Computed values

In the lab, bulk Ga0.5In0.5Sb (alloy, F-43m) shows a band gap of 0.43 eV. We ran HSE06 hybrid DFT on the (110) surface of InGaSb2 (I-42d) (8.9 Å film) and found that its calculated direct band gap is 1.442 eV.
When mercury replacing cadmium in rhombohedral ordered Cd0.4Zn0.6O (R-3m) (site fraction 1/8) is calculated with r²SCAN+D4, the energy of substitution is 2.19 eV.
We ran GGA-PBEsol on a neutral oxygen interstitial defect in Cu3Au-type PtCu3 (32-site supercell, μ_Cu at the Cu-rich limit) and found that its energy of formation is 0.32 eV.
We ran r²SCAN+SOC on a neutral Mg-on-Y antisite in SrMg9Y2 (R-3m) (48-atom cell) and found that its mean density of states in a window of roughly ±0.4 eV centred on E_F is 0.699 states/eV per atom.
When manganese replacing titanium (14-fold site) in tetragonal Ti5Ni3 (P4/mmm) (site fraction 1/20) is calculated with r2SCAN meta-GGA, the energy of substitution is 1.01 eV.
When monoclinic ordered FrBr0.2Cl0.2I0.6 (Cm) is calculated with SOGGA, the excess enthalpy over a mechanical mixture of C2/m Fr5Br2I3 and C2/m Fr5Cl2I3 is 0.272 meV/atom.
We ran GGA-PBEsol on rhombohedral Ti3ZnN (R-3m) and found that its mean density of states in a window of roughly ±0.4 eV centred on E_F is 0.689 states/eV per atom.
Experimentally, GaSb (F-43m) has a band gap of 0.8 eV (80 K, optical absorption edge). When zinc-blende gallium(III) antimonide (F-43m) is calculated with PBE0, the calculated largest energy gap near the Fermi level is 1.497 eV and the calculated electronic gap between occupied and empty levels is 1.497 eV.
When KNa2YCl6 (R-3) is calculated with GGA-PBEsol, the atomic volume is 28.9 A^3/atom.
We ran rev-vdW-DF2 on the (0001) facet of rhombohedral Sr4HgPb2 (R-3m) (9.2 Å thick film) and found that its VBM depth below vacuum is 2.65 eV.
We ran r2SCAN meta-GGA on the (100) facet of tetragonal VPd5Au2 (I4/mmm) (9.8 Å thick film) (remark: doubtful: it includes the strain energy of another functional's geometry) and found that its E_surf is 1.53 J/m^2.
We ran HSE12 on potassium replacing barium in cubic perovskite BaMoO3 (12.5% K doping) (remark: doubtful) and found that its mean density of states in a window of roughly ±0.4 eV centred on E_F is 0.259 states/eV per atom.
We ran DFT-LDA on a sheet of InSbS (C2/m) (2 layers) and found that its VBM depth below vacuum is 5.39 eV.
When orthorhombic CaPbSn2Te2S2 (Imma) is calculated with GGA-PBEsol, the ΔE_f is -0.67 eV atom⁻¹.
When a neutral I-on-Ru antisite in RuI3 (P63/mcm) (24-atom cell) is calculated with GAM, the mean density of states in a window of roughly ±0.4 eV centred on E_F is 0.788 states/eV per atom.
We ran GGA-PBEsol on a neutral platinum vacancy (next to 8 Pt, 2 Ti and 2 Y) in tetragonal YTiPt6 (P4/mmm) (relative to the pure elements, supercell of 32 atoms) and found that its energy of formation is 2.19 eV.
We ran r²SCAN+D3(BJ) on V substituting for Mo in Ca2ScMoO6 (C2/m) (1 in 4) (remark: doubtful: it includes the strain energy of another functional's geometry) and found that its energy of substitution is -1.88 eV.
When monoclinic InScAl2O6 (Cm) is calculated with GGA-PBEsol, the atomic volume is 10.0 A^3/atom.
We ran TASK on pyrochlore Sc2Si2O7 (Fd-3m) and found that its calculated band gap is 4.84 eV.
When molybdenum replacing manganese in orthorhombic MnAl6 (site fraction 1/4) is calculated with GGA-PBEsol, the mean density of states in a window of roughly ±0.4 eV centred on E_F is 0.375 states/eV per atom.
When a neutral chromium vacancy in rhombohedral Hf2CrMn3 (R-3m) (relative to the pure elements, supercell of 24 atoms) is calculated with SevenNet-l3i5 (machine-learned potential), the energy of formation is 1.63 eV.
When a sheet of Hf2ZrSnS8 (C2/m) (2 layers) is calculated with r²SCAN+D3(BJ), the energy of cleavage is 0.33 J/m^2.
When the (100) facet of tetragonal Hf2Zn (I4/mmm) (11.2 Å thick film) is calculated with r2SCAN meta-GGA, the average nearest-neighbor distance is 2.864 Å, the vertical distance between the film's topmost and bottommost nuclei is 9.532 Å and the smallest interatomic separation is 2.831 Å.
We ran r2SCAN meta-GGA on neutral interstitial indium in cubic Cu6InO8Cl (Fm-3m) (32-atom simulation cell) and found that its mean density of states in a window of roughly ±0.4 eV centred on E_F is 0.379 states/eV per atom.